Computed values

Formula	Symmetry	System	Theory	Volume [Å³/atom]	measured
Cu₂NF	P4̄m2	-	DFT-PBEsol	11.5	-
Nb₅Ta₂C₇	C2/m	ordered, space group C2/m, 48% unlike pairs	PET-OMat-S (machine-learned potential)	11.4	-
hexagonal-diamond Ge	P6₃/mmc	-	DFT (LDA)	21.8	Ge (Fd-3m): volume 22.64 Å³/atom (298 K, diffraction)
ordered Al₀.₇₅Ga₀.₂₅S	I422	3 GPa	DFT-PBEsol	18.4	-
SnGa₂Ti₂Ge	P4mm	-3.6% (001) biaxial strain	MACE-MPA-0 (machine-learned potential)	17.1	-
PdPt₃GeSi₃	Pm	-	DFT-PBE	15.7	-
ordered Mg₀.₅Zn₀.₅O	P3m1	+3% (112̄0) biaxial strain	DFT-PBEsol	12.2	-
ScAuSSe	Pmm2	-	PBE+D3(BJ)	19.8	-
MgZnCu	Imma	-	PET-MAD-S 1.6 (machine-learned potential)	14.8	-
AlInO₃	Pm3̄m	2 GPa	DFT (LDA)	9.5	-
β-PtTi	-	-	PET-OMat-S (machine-learned potential)	16.0	volume 16.26 Å³/atom (diffraction)
CoRhAl2	Imm2	-	MACE-MPA-0 (machine-learned potential)	12.6	-